{"compound": "orthorhombic BiInSe", "space_group": "#62", "method": "r²SCAN+rVV10", "bulk modulus [GPa]": 29}
{"compound": "hexagonal AlFe3Nb2", "space_group": "#194", "system": "(10-13) face", "method": "r2SCAN", "surface energy [J/m²]": 2.64}
{"compound": "tetragonal CdSe2Zn", "space_group": "#115", "method": "HSE06", "computed least direct gap [eV]": 1.84, "expt.": "CdSe2Zn (alloy, F-43m): band gap = 2.1 eV (experimental value quoted from Adachi's 2009 compilation)"}
{"compound": "trigonal FeGa35N36", "space_group": "#156", "method": "r2SCAN", "shear modulus [GPa]": 112, "Young's modulus [GPa]": 282}
{"compound": "CsLa3O5", "space_group": "Pnma", "method": "HSE06", "computed band gap [eV]": 4.88}
{"compound": "monoclinic ErNbO4", "method": "r2SCAN", "bulk modulus [GPa]": 160}
{"compound": "orthorhombic Al2O6W", "space_group": "#60", "method": "r2SCAN", "density [g/cm³]": 6.49, "energy above competing phases [meV/atom]": 22, "cohesive energy [eV/atom]": 6.42}
{"compound": "B2 AlIr", "space_group": "#221", "system": "(221) face", "method": "PBEsol", "surface energy [J/m²]": 2.49}
{"compound": "Hf4CuN2", "space_group": "Cmcm", "method": "r2SCAN", "energy of the cheapest swap of two unlike atoms [eV]": 4.38}
{"compound": "Cs2PbO2", "space_group": "P-1", "system": "Cu on Pb's site", "method": "r²SCAN+rVV10, against HSE06's band edges", "defect's donor level, below the conduction-band bottom [eV]": 2.54, "defect's acceptor level, above the valence-band top [eV]": 1.26, "defect's deepest level, from the nearer band edge [eV]": 1.26}
{"compound": "Zr3CuS", "space_group": "Cmcm", "system": "(023) surface", "method": "r2SCAN", "work function [eV]": 3.94}
{"compound": "SnSe2", "space_group": "I-42d", "method": "r²SCAN+rVV10", "shear modulus [GPa]": 11, "Young's modulus [GPa]": 28}